Computed values

According to PBE, Ti4CN3 (Cmmm) has a volume of 10 Å³ per atom.

At the PBE level, Co9S8 (Fm-3m, No. 225) ((001) biaxial strain, ε = +1.5%) shows a volume of 14 Å³ per atom. As measured, unstrained Co9S8 (Fm-3m) has a volume of 14.39 Å³/atom (diffraction).

According to GFN1-xTB (tight binding), NiCo3Si8 (Cmmm, No. 65) has a volume of 14 Å³ per atom.

At the PET-MAD-S 1.6 (machine-learned potential) level, Sn2NF4I (Pmmm, No. 47) shows a volume of 23 Å³ per atom.

At the r2SCAN level, Ni3La7 (P6_3mc, No. 186) shows a volume of 28 Å³ per atom. In experiments on it, the volume is 28.83 Å³/atom (diffraction).

At the PET-OMat-S (machine-learned potential) level, BiFeI (Pmn2_1, No. 31) (under uniaxial strain of -0.75% in the [001] direction) shows a volume of 25 Å³ per atom.

At the MACE-MPA-0 (machine-learned potential) level, TiMoRu3Co3 (P4mm) shows a volume of 13 Å³ per atom.

According to MACE-MPA-0+D3(BJ) (machine-learned potential), cubic perovskite CaCsF3 (Pm-3m, No. 221) ((001) biaxial strain, ε = +1%) has a volume of 19 Å³ per atom.